Computed values

PBEsol gives GePtS2Se2 [Imm2] a volume per atom of 21.0 A^3/atom. LDA predicts that GaBr2I [C2/m] (at 2 GPa) has a volume per atom of 30.3 A^3/atom. r2SCAN predicts that eta-AuSn<sub>4</sub> [Ccce, No. 68] (-1.6% equibiaxial strain in (010)) has a volume per atom of 25.1 A^3/atom. When unstrained AuSn4 (Aea2) is measured, the volume is 24.84 Å³/atom (diffraction). LDA gives Rb2Ca2SbBi [P4mm] a volume per atom of 38.5 A^3/atom. PBEsol predicts that Ba8SiGe3O16 [Pm] has a volume per atom of 16.3 A^3/atom. r2SCAN predicts that ordered Hf<sub>0.25</sub>Zr<sub>0.75</sub>VSn [Amm2, No. 38] has a volume per atom of 19.5 A^3/atom. LDA predicts that Ga<sub>2</sub>Ru [Fddd, No. 70] has a volume per atom of 13.6 A^3/atom. N12 predicts that AgAsCaO<sub>4</sub> [Cmcm, No. 63] has a volume per atom of 13.7 A^3/atom. LDA predicts that cadmium thioaluminate (CdAl<sub>2</sub>S<sub>4</sub>) [R-3m, No. 166] has a volume per atom of 20.6 A^3/atom. As measured, CdAl2S4 (I-4) has a volume of 22.82 Å³/atom (diffraction). HSE06 gives CuHfInIr [F-43m, No. 216] a volume per atom of 16.8 A^3/atom. PBEsol gives NiPdSr [Imma, No. 74] a volume per atom of 17.9 A^3/atom. HSE03 predicts that IrMo<sub>2</sub>Si<sub>3</sub> [P4/mmm, No. 123] (+3% equibiaxial strain in (110)) has a volume per atom of 13.7 A^3/atom. HSE06 predicts that ordered Sn<sub>0.375</sub>Si<sub>0.125</sub>Ge<sub>0.5</sub> [Cm, No. 8] (under uniaxial strain of -1.5% in the [001] direction) has a volume per atom of 26.8 A^3/atom. HSE06 predicts that TiNb2CN2 [I4/mmm] has a volume per atom of 10.4 A^3/atom. MACE-MPA-0 (machine-learned potential) predicts that InAsO4 [I41/a] has a volume per atom of 11.4 A^3/atom. r2SCAN gives BaHf<sub>2</sub>LaO<sub>6</sub> [P4/mmm, No. 123] a volume per atom of 14.3 A^3/atom.